[DD-RSH-CAM] 3R-MoS2 (space group R3m), I substituting for S (site 2 of 2), 1 in 32: total spin magnetic moment of the cell = 1 μB, largest single-site spin moment (m_max) = 0.339 μB
[CAM-B3LYP] CoNa6Se4 (space group P63mc, hexagonal), neutral point defect V_Se (7-fold site), calculated in a cell of 44 atoms: theoretical energy gap between occupied and unoccupied states = 2.085 eV, largest single-site spin moment (m_max) = 2.556 μB
[HSE06 hybrid DFT] CaPd6As4 (space group P-6m2), P substituting for As (9-fold site), 1 in 12: DOS near EF (about ±0.4 eV) = 0.396 states/eV per atom
[HSE06+D3(BJ)] TiZrSe4 (space group P2/m, monoclinic), point defect Ce_Zr, site fraction 1/4: DOS near EF (about ±0.4 eV) = 0.030 states/eV per atom
[EV93] Li2O (lithia) (space group Pnma, orthorhombic), (001) slab, d_slab = 5.8 Å: E_vac − E_VBM = 3.15 eV
[r2SCAN meta-GGA] WNbGe2Si2 (space group C2/m, monoclinic): volume = 14.8 A^3/atom
[r2SCAN meta-GGA] Ga2Al2P3Sb (space group Amm2): cell parameter a = 3.984 Å, b-axis length = 7.990 Å, c-axis length = 11.26 Å
[rVV10] SrB2MnO6 (space group R-3), neutral Mn-on-Sr antisite, 40-atom cell, from the pure elements (remark: doubtful: it includes the strain energy of another functional's geometry): formation energy = 4.82 eV
[HSE06 hybrid DFT] Zr3GeO8 (space group I-42m, tetragonal), point defect Cr_Ge, site fraction 1/4: cell parameter a = 5.001 Å, c-axis length = 10.45 Å, ⟨d⟩ from the doped site to its 4 NNs = 1.786 Å, volume change per atom = -0.042 %
[MGGAC] CsB3H3 (space group Fm-3m, cubic), neutral point defect V_Cs, calculated in a cell of 28 atoms: theoretical largest Eg near the Fermi energy = 4.513 eV, theoretical energy gap between occupied and unoccupied states = 0.000 eV
[DFT-LDA] MoAl5 (space group R32): DOS near EF (about ±0.4 eV) = 0.265 states/eV per atom
[r2SCAN meta-GGA] Mg3RhPd2Ga3 (space group P-62m): cell parameter a = 7.176 Å, c-axis length = 3.267 Å
[DFT (PBEsol)] Pd6FeW (space group P4/mmm, tetragonal): DOS near EF (about ±0.4 eV) = 0.926 states/eV per atom, spin polarisation near the Fermi level = -48.57 %, largest single-site spin moment (m_max) = 3.338 μB
[mBEEF] PdRb2H4 (space group P42/mnm, tetragonal): volume = 21.9 A^3/atom; vs lab value: volume 20.60 Å³/atom (diffraction)
[optB86b-vdW] InNbS2 (space group P-6m2, hexagonal), (11-20) slab, d_slab = 9.8 Å (remark: doubtful): DOS near EF (about ±0.2 eV) = 0.390 states/eV per atom
[DFT-LDA] CdK2GeSe3S (space group Cm, monoclinic) (remark: doubtful: it includes the strain energy of another functional's geometry): alloy formation enthalpy from the I-42m parent compounds K2CdGeSe4 and K2CdGeS4 = 3.610 meV atom⁻¹
[r2SCAN+D3(BJ)] Mn2PbBr6 (space group C2/m, monoclinic): cell parameter a = 16.82 Å, b-axis length = 3.982 Å, c-axis length = 8.150 Å, density ρ = 4.921 g cm⁻³, mean NN distance = 2.719 Å, lattice angle β of the conventional cell = 99.96 °
[vdW-DF-C09] SnSc5Te5 (space group C2/m, monoclinic), (100) slab, d_slab = 12.2 Å (remark: doubtful: it includes the strain energy of another functional's geometry): γ_surf = 1.25 J/m²
[r2SCAN meta-GGA] AlGa3La3 (space group P-1, triclinic), neutral point defect V_Ga (next to 2 Ga), 28-atom simulation cell, with respect to the elemental phases: formation energy = 2.29 eV
[r2SCAN meta-GGA] Ni2PdPt2Fe5 (space group P4/mmm, tetragonal), (110) slab, d_slab = 3.7 Å: DOS near EF (about ±0.2 eV) = 0.764 states/eV per atom, spin polarisation near the Fermi level = -65.57 %, largest single-site spin moment (m_max) = 3.351 μB
[DFT-LDA] Al2CuSe4 (space group I-42m, tetragonal), (101) slab, d_slab = 4.8 Å: DOS near EF (about ±0.2 eV) = 0.993 states/eV per atom
[HSE06 hybrid DFT] AlAg4Sc5 (space group P4/mmm, tetragonal), (110) slab, d_slab = 4.8 Å: work function = 3.70 eV
[HSE06 hybrid DFT] Pd2B (space group Pnnm, orthorhombic), (010) slab, d_slab = 5.1 Å (remark: doubtful: it includes the strain energy of another functional's geometry): γ_surf = 1.70 J/m²
[HSE06 hybrid DFT] Sn3AgAu4Sr2 (space group P-4m2, tetragonal), neutral point defect V_Sr, calculated in a cell of 30 atoms: DOS near EF (about ±0.4 eV) = 0.339 states/eV per atom
[r2SCAN+SOC] MgYPt2Si2 (space group P-3m1): volume = 17.4 A^3/atom
[TPSS] RbAlSe2 (space group C2/c): photon energy at which the absorption coefficient reaches 10 μm⁻¹ = 4.052 eV, 589 nm reflectivity = 13.37 %, refractive index at a wavelength of 589 nm = 2.153, k (589 nm) = 0.000, refractive index at a wavelength of 193 nm = 2.163, k (193 nm) = 1.694
[r2SCAN meta-GGA] ZnPd4Ca2Ge3 (space group P-4m2, tetragonal), point defect Ag_Pd (site 1 of 3), site fraction 1/16: cell parameter a = 4.295 Å, c-axis length = 10.18 Å, ⟨d⟩ from the doped site to its 4 NNs = 2.606 Å, volume change per atom = 0.445 %
[rVV10] 1T-VS2 (space group P-3m1), Al substituting for V, 11.1% Al: cell parameter a = 3.285 Å, c-axis length = 5.755 Å, ⟨d⟩ from the doped site to its 6 NNs = 2.386 Å, volume change per atom = 1.492 %
[HISS] ScLuS2Br2 (space group Pmm2, orthorhombic), sheet, 2L: theoretical minimum vertical band gap = 3.867 eV, orientationally averaged effective hole mass (harmonic average) = 0.456 m₀
[BLYP] In2CuCa (space group Cmcm, orthorhombic) (remark: doubtful: it includes the strain energy of another functional's geometry): formation energy from the elements = -0.27 eV/atom
[PET-MAD-S 1.6 (machine-learned potential)] Cu5Mg (space group C2/m, monoclinic), (110) slab, d_slab = 10.0 Å: γ_surf = 1.68 J/m²
[r2SCANh] Sb2STe2 (space group Cm, monoclinic), neutral point defect V_S (6-fold site), calculated in a cell of 30 atoms (remark: doubtful): theoretical largest Eg near the Fermi energy = 0.225 eV, theoretical energy gap between occupied and unoccupied states = 0.225 eV